Compound; Symmetry; Case; Functional; Compression modulus [GPa]; measured
AgHgS; P2₁/c; -; r2SCAN; 22; -
BaLu₂O₅Zn; Pnma; -; r2SCAN; 146; -
CSnTi₂ MAX phase; -; -; r2SCAN; 146; bulk modulus 152 GPa (MAX phase)
distorted infinite-layer CaFeO₂; -; -; r2SCAN; 103; -
Ga₅Y₃; Pnma; -; r²SCAN+rVV10; 80; -
BaMg₂O₈P₂; I4₁/acd; -; r²SCAN+U; 109; -
Hf₂N₄Th; Pnma; -; r2SCAN; 211; -
InIrY₄; F4̄3m; -; PBEsol; 71; -
As₃Sr₄; Pbam; -; r²SCAN+rVV10; 39; -
olivine-type GdGeNaO₄; -; -; r²SCAN+rVV10; 94; -
CaNb₈O₁₄; Pbam; -; r2SCAN; 188; -
monoclinic CoO₆V₂; -; -; r²SCAN+rVV10; 91; -
In₄MgPt; I4/mcm; -; r²SCAN+rVV10; 76; -
FeGa₈O₂₈Si₇; P1; -; r2SCAN; 124; -
A15 Mo₃Si; Pm3̄n; -; r2SCAN; 265; -
14H-CSi; -; -; r2SCAN; 228; CSi (zinc-blende (B3, 3C), F-43m): bulk modulus 228 GPa (powder, 300 K, in situ synchrotron XRD)
Be₂CuGaSe₄; I4̄; -; r²SCAN+rVV10; 78; -
ordered Rb₀.₂₅K₀.₇₅Li₃SiO₄; I4/m; -; PBEsol; 69; -
AuIn₁₇Se₂₇; P1; -; r²SCAN+rVV10; 30; -
AcCdIn₂; Pnma; -; r2SCAN; 52; -
ordered Mg₀.₂₅Cd₀.₇₅Se; P4̄3m; -; r²SCAN+rVV10; 53; -
CaTi(SO4)3; R3c; -; r2SCAN; 63; -
Mg4Zr; I4/mmm; -; r2SCAN; 50; -
BTa₄Te₈; Pbam; -; r²SCAN+rVV10; 29; -
F₆SbTe₂; P1̄; -; r²SCAN+rVV10; 20; -
B₂C₂Mg; Pnnm; -; r²SCAN+rVV10; 148; -
Sr3Ag4Sn4; Immm; -; r2SCAN; 49; -
C₃NbTi₅; C2/m; spin-paired calculation; r2SCAN; 156; -
BeN₄Si₂Zn; I4̄; -; r²SCAN+rVV10; 227; -
CrPt₂; I4/mmm; -; r2SCAN; 222; -
AlGa₂N₃; Imm2; -; PBEsol; 193; -
Mg₃SnY₄; R3̄m; -; r²SCAN+rVV10; 52; -